Calculated properties

r2SCAN gives A15 niobium-germanium a mean atomic volume of 17.0 Å^3/atom. Measurements on Nb3Ge (Pm-3n) find a volume of 17.25 Å³/atom (diffraction). r²SCAN+rVV10 gives TaNbO5 (Pnma, orthorhombic) a magnetization M of 0.00 μ_B/atom. HSE06 gives Cu2CdSiSe2S2 (C2, monoclinic) a theoretical E_g (direct) of 1.87 eV. r2SCAN predicts that orthorhombic chromium vanadate (111) (Cmcm, orthorhombic) has a surface energy of 1.15 J m⁻². Boltzmann equation in the hybrid HSE06 predicts that BaCa2O3 (P-3m1, trigonal) (temperature: 300) has an average κ_L at room temperature (HSE06, BTE) of 3.84 W/m-K, a smallest principal value of the HSE06 BTE lattice thermal conductivity tensor at room temperature of 3.28 W/m-K, a ratio of κ_L along the most conductive direction to that along the least conductive at room temperature (Boltzmann transport, HSE06) of 1.26, a mode-averaged relative phonon linewidth ⟨Γ/ω⟩ (HSE06 + BTE, 300 K) of 3.64 % and an off-diagonal share of the lattice thermal conductivity at room temperature in an HSE06 BTE calculation of 7.94 %. r²SCAN+rVV10 predicts that La2Si3O9 (P-1, triclinic) has an E_form of -3.28 eV/atom. r2SCAN gives Sc2NiGe (P21/m, monoclinic) a current spin polarization (I_maj − I_min)/(I_maj + I_min) of 0.00 %, a smallest principal plasma frequency of 0.83 eV, a highest Drude plasma frequency along any direction of 2.77 eV, a resistivity × mean free path (ρλ) of 60.5 10⁻¹⁶ Ω m², a (ρλ)_min (best transport axis) of 30.6 10⁻¹⁶ Ω m² and a ρ_0λ along the worst transport axis of 205.3 10⁻¹⁶ Ω m². r²SCAN+rVV10 gives Rb4PbP2Se8 (Ibam, orthorhombic) a mean atomic volume of 30.7 Å^3/atom. an optimally tuned hybrid (PBE-based) gives Ta9VO25 (I-4, tetragonal) an optimally tuned short-range exact-exchange fraction of 24.7 % and a ⟨r²⟩ − ⟨r⟩² of the Wannier function used for tuning of 1.18 Å². r2SCAN gives CaCu5-type lanthanum pentanickel a modulus of rigidity (G) of 63 GPa and an E-modulus of 165 GPa. Experimentally, it has a shear modulus of 59.2 GPa (ultrasound) and a Young's modulus of 162.8 GPa (0 K, resonant ultrasound). r²SCAN+rVV10 gives BaTiSi3O9 (P-6c2) a theoretical bandgap of 3.73 eV. r2SCAN predicts that Cu2MgSiSe4 (Pmn21) (temperature: 600, carriers: holes, doping: 19) has an AMSET p-type PF_best/PF_worst at 600 K and the optimal doping for the best axis of 3.4, a ZT_max (p-type, T = 600 K, κ_ph assumed) of 0.35, a DP constant for holes of 1.0 eV, an ε_∞ used in AMSET of 7.0, a zero-frequency dielectric constant ε(0) given to AMSET of 9.0 and an effective polar optical phonon energy of 35 meV.